## monoclinic Au-Ag-In compound Au3Ag6In2 in C2/m
DFT (r2SCAN) results
unit cell dimension a: 9.091 Å
b: 4.250 Å
c-axis lattice parameter: 10.74 Å
density: 12.27 g cm⁻³
mean nearest-neighbour distance: 2.885 Å
conventional-cell β: 106.7 deg

## L10 VIr in P4/mmm
DFT (r2SCAN) results
unit cell dimension a: 2.745 Å
c-axis lattice parameter: 3.637 Å
density: 14.73 g cm⁻³
mean nearest-neighbour distance: 2.660 Å
experiment: a = 2.74, c = 3.68 Å (tetragonally distorted CsCl type)

## rhombohedral In4Al3NAs6 in R3m, biaxially strained by +4.5% in the (0001) plane
DFT (r2SCAN) results
unit cell dimension a: 4.260 Å
c-axis lattice parameter: 68.58 Å
density: 4.640 g cm⁻³
mean nearest-neighbour distance: 2.467 Å
minimum distance from As to its nearest neighbors: 2.441 Å
maximum distance from As to its first-shell neighbors: 2.657 Å

## Bi2Te3-type diindium tritelluride
r²SCAN+D3(BJ) results
unit cell dimension a: 4.268 Å
c-axis lattice parameter: 29.34 Å
density: 6.593 g cm⁻³
mean nearest-neighbour distance: 2.931 Å
minimum distance from In to its nearest neighbors: 2.878 Å
maximum distance from In to its first-shell neighbors: 3.144 Å
experiment: a = 4.27, c = 29.65 Å (tetradymite type, high-pressure phase); In2Te3 (fcc, F-43m): density 5.78 g/cm³

## orthorhombic AgPS in Pnma, under 0.5 GPa
hybrid DFT (HSE06) results
unit cell dimension a: 11.98 Å
b: 3.523 Å
c-axis lattice parameter: 5.898 Å
density: 4.559 g cm⁻³
mean nearest-neighbour distance: 2.183 Å
minimum distance from P to its nearest neighbors: 2.056 Å

## tetragonal Pd10Au2SeS in I4/mmm, +1% [001] uniaxial strain
DFT (r2SCAN) results
unit cell dimension a: 5.620 Å
c-axis lattice parameter: 14.19 Å
density: 11.63 g cm⁻³
mean nearest-neighbour distance: 2.564 Å
minimum distance from Se to its nearest neighbors: 2.510 Å
maximum distance from Se to its first-shell neighbors: 2.510 Å

## orthorhombic tungsten molybdenum sulfide W3MoS8 in Imm2, biaxially strained by -1% in the (010) plane
r²SCAN+D3(BJ) results
unit cell dimension a: 3.138 Å
b: 24.84 Å
c-axis lattice parameter: 5.435 Å
density: 7.087 g cm⁻³
mean nearest-neighbour distance: 2.396 Å
minimum distance from W to its nearest neighbors: 2.391 Å

## tetragonal sodium copper nitride Na5CuN2 in I4/mmm
DFT (r2SCAN) results
unit cell dimension a: 6.710 Å
c-axis lattice parameter: 8.165 Å
density: 1.865 g cm⁻³
mean nearest-neighbour distance: 2.162 Å
minimum distance from Na to its nearest neighbors: 2.238 Å
maximum distance from Na to its first-shell neighbors: 2.381 Å

## tetragonal Sc-Ru-Ga-In compound Sc2Ru4GaIn in P4/mmm
DFT (r2SCAN) results
unit cell dimension a: 4.461 Å
c-axis lattice parameter: 6.305 Å
density: 8.985 g cm⁻³
mean nearest-neighbour distance: 2.705 Å

## monoclinic Ca-Mg-Zn-Cu compound CaMg5ZnCu in C2
DFT (r2SCAN) results
unit cell dimension a: 9.265 Å
b: 10.50 Å
c-axis lattice parameter: 4.026 Å
density: 2.734 g cm⁻³
mean nearest-neighbour distance: 2.781 Å

## orthorhombic Cu4Cd2HfSnS8 in Amm2, -0.8% [100] uniaxial strain
hybrid DFT (HSE06) results
unit cell dimension a: 7.896 Å
b: 7.958 Å
c-axis lattice parameter: 10.91 Å
density: 5.002 g cm⁻³
mean nearest-neighbour distance: 2.375 Å
minimum distance from Hf to its nearest neighbors: 2.393 Å

## tetragonal SrNbPO2 in P4/mmm
DFT (r2SCAN) results
unit cell dimension a: 4.075 Å
c-axis lattice parameter: 5.004 Å
density: 4.867 g cm⁻³
mean nearest-neighbour distance: 2.299 Å

## monoclinic NaScAs2O7 in C2, biaxially strained by +1% in the (001) plane
hybrid DFT (HSE06) results
unit cell dimension a: 7.047 Å
b: 8.877 Å
c-axis lattice parameter: 4.804 Å
density: 3.730 g cm⁻³
mean nearest-neighbour distance: 1.773 Å
minimum distance from As to its nearest neighbors: 1.668 Å
experiment: NaScAs2O7 (C2): a = 6.959, b = 8.712, c = 4.817 Å (single crystal, 293 K, single-crystal X-ray diffraction, on the paper's own axes)

## orthorhombic chromium manganese oxide CrMnO3 in Pna21
PBE+U results
unit cell dimension a: 5.277 Å
b: 5.240 Å
c-axis lattice parameter: 7.358 Å

## tetragonal Hf-Os-Co compound Hf5Os4Co in P4/mmm, biaxially strained by +3% in the (001) plane
DFT-PBEsol results
unit cell dimension a: 3.314 Å
c-axis lattice parameter: 15.61 Å
density: 16.59 g cm⁻³
mean nearest-neighbour distance: 2.808 Å
minimum distance from Co to its nearest neighbors: 2.777 Å
maximum distance from Co to its first-shell neighbors: 2.777 Å

## triclinic La-Y-Pd-Pt compound La2Y3PdPt in P-1, biaxially strained by +1.5% in the (001) plane
DFT (r2SCAN) results
unit cell dimension a: 6.750 Å
b: 7.653 Å
c-axis lattice parameter: 8.650 Å
density: 6.939 g cm⁻³
mean nearest-neighbour distance: 2.940 Å
minimum distance from Y to its nearest neighbors: 2.861 Å